We ran HSE06 on K3VO3(O2) (Cm) and found that its theoretical Eg (direct) is 4.79 eV. We ran HSE06+D3 on Sc2GaAlO6 (P31m) and found that its theoretical Eg (direct) is 5.53 eV, its theoretical electronic band gap Eg with SOC included is 5.53 eV, its ρ is 4.55 g/cm3 and its decomposition energy ΔEd (compound minus competing phases) is 12 meV atom⁻¹. When Sr₂CrRuO₈ (I-4m2) is calculated with HSE06, the theoretical Eg (direct) is 2.64 eV. We ran HSE06 on LaYAl₂O₆ (Pmn2₁) and found that its theoretical Eg (direct) is 6.25 eV and its theoretical electronic band gap Eg with SOC included is 6.23 eV. In experiments on CoGe (P213), the band gap is 0 eV (metallic, no gap). When CoGe (Pnma) is calculated with HSE06, the theoretical Eg (direct) is 1.23 eV and the theoretical electronic band gap Eg with SOC included is 1.15 eV. When InGeO3 (P-31m) is calculated with HSE06, the theoretical Eg (direct) is 3.01 eV and the theoretical electronic band gap Eg with SOC included is 2.72 eV. When CsVO2 (P212121) is calculated with r2SCAN+U, the theoretical Eg (direct) is 1.26 eV and the theoretical electronic band gap Eg with SOC included is 1.26 eV. We ran HSE06 on Tm₂OS₂ (P2₁/c) (remark: 4f levels left out) and found that its theoretical Eg (direct) is 3.74 eV. When Fe₁₀O₁₁ (C2) is calculated with r2SCAN+U+rVV10, the theoretical Eg (direct) is 0.48 eV. We ran HSE06 on AgAl₂PSeS (C2) and found that its theoretical Eg (direct) is 2.78 eV and its ρ is 3.81 g/cm3. When CoSbS (pararammelsbergite type, Pbca) is measured, the band gap is 0.5 eV (thermal gap, from data above 600 K, resistivity vs temperature). We ran HSE06 on CoSbS (P2₁3) and found that its theoretical Eg (direct) is 1.58 eV. We ran r2SCAN+U+rVV10 on LiCrF₆ (P-1) and found that its theoretical Eg (direct) is 0.75 eV. When Mg₂HfSn₃I₁₄ (P1) is calculated with HSE06, the theoretical Eg (direct) is 2.33 eV and the ρ is 4.34 g/cm3. We ran HSE06 on Ge₂SiC (I-42d) and found that its theoretical Eg (direct) is 1.41 eV, its theoretical electronic band gap Eg with SOC included is 1.35 eV, its ρ is 4.79 g/cm3 and its decomposition energy ΔEd (compound minus competing phases) is 543 meV atom⁻¹. We ran HSE06 on MgZrO3 (R3c) and found that its theoretical Eg (direct) is 6.53 eV, its ρ is 4.74 g/cm3 and its decomposition energy ΔEd (compound minus competing phases) is 42 meV atom⁻¹. We ran HSE06 on LiMgSn₂Ta₃WO₁₆ (P-42₁m) and found that its theoretical Eg (direct) is 4.06 eV.